Computed values

GGA-PBEsol gives Zn2HgBeTe4 (C2) a volume of 28 Å³/atom.
PBE+D3(BJ) gives 1T'-TaTe2 (C2/m) a volume of 25 Å³/atom. In experiments on it, the volume is 26.32 Å³/atom (diffraction).